Ba2 Br1 In1 O3 [No. 129], +2% biaxial strain in the (001) plane | GGA-PBEsol (remark: without LO-TO splitting) | highest-frequency Γ mode without LO–TO splitting 580 1/cm
hcp cadmium | optPBE-vdW (remark: without LO-TO splitting) | highest-frequency Γ mode without LO–TO splitting 90 1/cm
Ni1 Pd1 Ti5 V1 [No. 25], +4.5% biaxial strain in the (100) plane | HSE (remark: without LO-TO splitting) | highest-frequency Γ mode without LO–TO splitting 332 1/cm
Ga7 N1 Sb6 [No. 119], on the lattice of Ga7NAs6 | r²SCAN (remark: without LO-TO splitting) | highest-frequency Γ mode without LO–TO splitting 388 1/cm
La1 Mg1 Ni2 Sb2 [No. 164], on the lattice of MgLaNi2As2 | SevenNet-0 (machine-learned potential) (remark: without LO-TO splitting) | highest-frequency Γ mode without LO–TO splitting 330 1/cm
Bi2 La3 Sb1 [No. 164] | HSE (remark: without LO-TO splitting) | highest-frequency Γ mode without LO–TO splitting 148 1/cm
BaPdPt2O6 [Cmmm] | GGA-PBEsol (remark: without LO-TO splitting) | highest-frequency Γ mode without LO–TO splitting 663 1/cm
Ti2ZrS4Se2 [P3m1], +0.5% biaxial strain in the (0001) plane | r2SCAN+D3(BJ) (remark: without LO-TO splitting) | highest-frequency Γ mode without LO–TO splitting 359 1/cm
rhombohedral potassium niobate, +2% biaxial strain in the (0001) plane | r²SCAN (remark: without LO-TO splitting) | highest-frequency Γ mode without LO–TO splitting 586 1/cm; vs lab value: unstrained KNbO3 (R3m): highest zone-centre phonon 600 cm⁻¹ (A1(TO) frequency)
barium nickelate [No. 186], +1.6% uniaxial strain along [1-100] | GGA-PBEsol (remark: without LO-TO splitting) | highest-frequency Γ mode without LO–TO splitting 639 1/cm
GaAl3P2As2 [R3m] | GGA-PBEsol (remark: without LO-TO splitting) | highest-frequency Γ mode without LO–TO splitting 441 1/cm
C1 Si1 Sn1 [No. 164], +3% uniaxial strain along [1-100] | SevenNet-0 (machine-learned potential) (remark: without LO-TO splitting) | highest-frequency Γ mode without LO–TO splitting 1215 1/cm